Calculated properties

Q: What does r2SCAN+rVV10 give for HgInNO (No. 26) (remark: doubtful: it includes the strain energy of another functional's geometry)?
A: The E_f is -0.25 eV atom⁻¹.

Q: What does TASK give for MnO2 (No. 58) (under an applied pressure of 4.5 GPa)?
A: The maximum local spin moment is 3.091 μ_B.
Measurements on MnO2 (rutile, P42/mnm) at ambient pressure find an ordered moment of 2.34 μB (for Mn, neutron scattering).

Q: What does HSE06 hybrid DFT give for AgHg2GaSe3S (Cm)?
A: The effective mass of electrons is 0.07 mₑ.

Q: What does optPBE-vdW give for RbAu (No. 225)?
A: The calculated min. direct gap is 2.327 eV.

Q: What does r2SCAN meta-GGA give for Hf2W3CN4 (No. 156)?
A: The electronic density of states near the Fermi level (within about 0.2 eV) is 0.355 states/eV per atom.

Q: What does DFT (PBEsol) give for ZnHg3Te4 (No. 38) (remark: without LO-TO splitting)?
A: The highest optical phonon frequency at Γ is 160 cm^-1.

Task: estimate the HSE06+D3(BJ) result for VHfS4 (P-6m2) (on the lattice of WHfS4).
Answer: electronic density of states near the Fermi level (within about 0.2 eV) 0.052 states/eV per atom, spin polarization near EF 66.44 % and maximum local spin moment 1.130 μ_B

Task: estimate the SevenNet-l3i5 (machine-learned potential) result for MgZn3Ge2O8 (No. 166).
Answer: E_f -1.70 eV atom⁻¹

Q: What does PET-OMat-S (machine-learned potential) give for Sn2SeTe (No. 25)?
A: The cell volume per atom is 31.0 Å^3/atom.

Q: What does BEEF-vdW give for CuAu7Ag2 (No. 5)?
A: The electronic density of states near the Fermi level (within about 0.4 eV) is 0.275 states/eV per atom and the ΔE_mix vs. Immm Au4Ag and Immm Cu4Ag is -4.006 meV/atom.

Q: What does Stillinger-Weber (force field) give for CdZn4S2Te3 (R3m) (remark: without LO-TO splitting)?
A: The highest optical phonon frequency at Γ is 417 cm^-1.

Task: estimate the DFT (PBEsol) result for TiV3In2C2 (P3m1).
Answer: K0 161 GPa